formula & space group & system & experiment & method & remark & result \\
\hline
B2 CoGa & Pm-3m & +3.6% uniaxial strain along [001], other dimensions held & - & r²SCAN & doubtful: the average over energy may be far from the value at the Fermi level itself, and can even change the other way & electronic density of states near the Fermi level (within about 0.2 eV) 0.576 states/eV per atom \\
TmMn2Ge2 & I4/mmm & +3% biaxial strain in the (110) plane & unstrained TmMn2Ge2 (I4/mmm): ordered moment 6.63 μB (polycrystal, for Tm, 2 K, neutron powder diffraction) & HSE03 & - & electronic density of states near the Fermi level (within about 0.2 eV) 0.326 states/eV per atom; near-EF spin polarization -45.13 %; max. atomic spin moment ms 3.739 μB \\
Ta3ReS8 & P-6m2, no. 187 & - & - & rev-vdW-DF2 & - & electronic density of states near the Fermi level (within about 0.4 eV) 0.625 states/eV per atom \\
BaCaTaNbO6 & F-43m & - & - & rSCAN & - & theoretical E_gap 0.00 eV \\
LuTiTaO6 & P-31c, no. 163 & - & - & GGA-PBEsol & - & bulk modulus 173 GPa \\
NiCu3InBi & P3m1, no. 156 & - & - & r²SCAN & - & electronic density of states near the Fermi level (within about 0.2 eV) 0.402 states/eV per atom \\
V2RuNi3 & P4/mmm, no. 123 & - & - & GGA-PBEsol & - & theoretical E_gap 0.00 eV \\
argentous fluoride & - & 2D slab, +2% biaxial strain in its plane & - & r²SCAN & - & ionisation energy 5.65 eV \\
Pt2GeSn & Fdd2, no. 43 & - & - & r²SCAN & - & electronic density of states near the Fermi level (within about 0.4 eV) 0.379 states/eV per atom; Hill-averaged shear modulus GH 44.11 GPa; modulus of elasticity (Hill average) 120.6 GPa; Poisson's ratio νH in the Hill approximation 0.367; longitudinal wave speed cL in a polycrystal 4.019 km/s; aggregate shear-wave velocity VS 1.843 km/s \\
La2InO2 & I4/mmm, no. 139 & +1.6% biaxial strain in the (001) plane & - & r²SCAN & - & average volume per atom 24.3 Å^3/atom \\
TaV3O8 & R-3, no. 148 & - & - & MACE-MPA-0 (machine-learned potential) & doubtful: it relaxed to a cell whose proportions differ from the given one's by over 8% & lowest optical phonon frequency at Γ (imaginary shown as negative) -154.8 1/cm \\
YCrPd6 & P4/mmm, no. 123 & - & - & HSE & not the ground state & theoretical E_gap 0.00 eV \\
Sr2CuPd3P4 & P-4m2 & -3% biaxial strain in the (001) plane & - & revTPSS & - & theoretical E_gap 0.00 eV \\
Hf3Pb2 & P4/mbm, no. 127 & - & - & r2SCAN+SOC & - & average volume per atom 23.0 Å^3/atom \\
GeH2I2 & C2/m & - & - & r2SCAN+rVV10 & doubtful & reciprocal of the direction-averaged inverse hole effective mass 1.205 m0 \\
PbAl2ZrO6 & Amm2, no. 38 & - & - & GGA-PBEsol & - & formation enthalpy -2.76 eV/atom \\
Au3NbSeTe3 & R3m, no. 160 & - & - & MGGAC & - & electron effective mass 1.18 m0 \\
NiCu6Ge & P-6m2, no. 187 & on the lattice of PdCu6Ge & - & HSE & - & theoretical E_gap 0.00 eV \\
CsRbNiI5 & Imm2, no. 44 & - & - & r²SCAN & - & average volume per atom 44.8 Å^3/atom \\
ZrTi3Te8 & R-3m, no. 166 & - & - & rVV10 & - & average volume per atom 29.7 Å^3/atom \\
BiHfZr2N4 & P2/m, no. 10 & - & - & LDA & doubtful: it includes the strain energy of another functional's geometry & formation enthalpy -1.27 eV/atom \\
Mg3InN3 & P6_3/mmc, no. 194 & - & - & PET-OMat-S (machine-learned potential) & - & formation enthalpy -0.39 eV/atom \\
Heusler TiCo2Sn & - & - & formation enthalpy -154 kJ/mol (powder, 298 K, high-temperature direct synthesis calorimetry) & GGA-PBEsol & - & formation enthalpy -0.39 eV/atom \\
SbSO & I4/mmm, no. 139 & - & - & GGA-PBEsol & - & formation enthalpy -0.79 eV/atom \\